Simulation summary

At the rSCAN level, hexagonal ZrWSn$_{2}$S$_{4}$ (P$\bar{6}$m2, #187) (remark: doubtful: it includes the strain energy of another functional's geometry) shows an E$_{form}$ of -0.9 eV atom⁻¹.
Measurements on PdCu3 (P4mm) at ambient pressure find a volume of 12.61 Å³/atom (diffraction). At the PET-OMat-S (machine-learned potential) level, one-dimensional long-period superstructure PdCu$_{3}$ (P4/mmm, #123) (under an applied pressure of 4.5 GPa) shows a cell volume per atom of 12 Å³ per atom.
At the DFT-PBEsol level, orthorhombic HfSnO$_{4}$ (Cmmm, #65) shows a cell volume per atom of 12 Å³ per atom.
At the DFT-PBEsol level, tetragonal La$_{3}$CoAl$_{2}$O$_{9}$ (P4/mmm, #123) (remark: doubtful) shows a DOS near E$_{F}$ (about ±0.4 eV) of 0.182 states/eV per atom, a DOS spin polarization near E$_{F}$ of -63.23 % and a largest local magnetic moment (spin contribution) of 1.007 Bohr magnetons.
At the r2SCAN+rVV10 level, ReSSe (R3m) shows a DOS near E$_{F}$ (about ±0.2 eV) of 0.938 states/eV per atom, a ⟨v$_{F}$⟩ of 2.383 10⁵ m/s, a G$_{H}$ of 12.99 GPa, an E$_{VRH}$ of 34.33 GPa, an elastic tensor component C$_{11}$ of 59.52 GPa and an elastic tensor component C$_{12}$ of 2.14 GPa.
According to DFT-r2SCAN, a free-standing 2D crystal of Sb$_{2}$SeTe$_{2}$ (biaxially strained in plane by +1.5%) (remark: doubtful) has an ionization potential (IP) of 5.7 eV.
At the DFT-PBE level, orthorhombic FeCoB$_{2}$ (Pmc2$_{1}$, #26) shows an E$_{form}$ of -0.4 eV atom⁻¹.
According to PBE+D3(BJ), rhombohedral Bi$_{2}$Sb$_{2}$Se$_{3}$Te$_{3}$ (R3m, #160) has a lattice parameter a of 4.206 Å, a c-axis length of 58.26 Å, a ρ$_{calc}$ of 7.152 g/cm^3 and an average distance from each atom to its closest neighbor of 2.981 Å.
At the DFT-PBE level, a free-standing 2D crystal of BiSb$_{3}$Te$_{6}$ shows an electron affinity of 4.4 eV.
According to DFT-PBEsol, trigonal Ni$_{7}$Ge$_{2}$Si$_{2}$ (P3m1, #156) (under an applied pressure of 4 GPa) has a DOS near E$_{F}$ (about ±0.4 eV) of 0.499 states/eV per atom.
According to DFT-PBE, NiC3Sb4 (I-42m) (at 4 GPa) has a cell volume per atom of 18 Å³ per atom.
In the lab, unstrained BaS2 (C2/c) shows a volume of 29.04 Å³/atom (diffraction). According to DFT-PBEsol, monoclinic BaS$_{2}$ (C2/c, #15) ((001) plane strained biaxially by +3%) has a cell volume per atom of 29 Å³ per atom.